Calculated properties

## GeAs2Te4 (#166), R-3m order with 20% unlike pairs
vdW-DF2 results
computed bandgap: 0.00 eV

## C5N4 (#161)
r2SCAN+D3(BJ) results
K_0: 10 GPa
experiment: bulk modulus = 4.4 GPa (equation of state under compression)

## Au5Li4 (#139)
DFT (LDA) results
remark: doubtful: it includes the strain energy of another functional's geometry
E_f: -0.44 eV per atom

## C6H14N2 (P21/c), +2.25% biaxial strain in the (001) plane, other dimensions held
r2SCAN+D3(BJ) results
remark: doubtful
directionally averaged hole effective mass (harmonic mean): 2.378 m_0